{"compound": "face-centered cubic Co", "experiment": "Co (cubic close-packed (fcc), nanocrystalline, Fm-3m): ordered moment 1.8 μB (film, 21.6 nm, for Co, 300 K, SQUID magnetometry)", "method": "v2-sregTM", "average DOS within approximately ±0.4 eV of the Fermi level [states/eV per atom]": 0.933, "electron spin polarization in an energy window around E_F [%]": -69.60, "largest on-site spin moment [Bohr magnetons]": 1.768}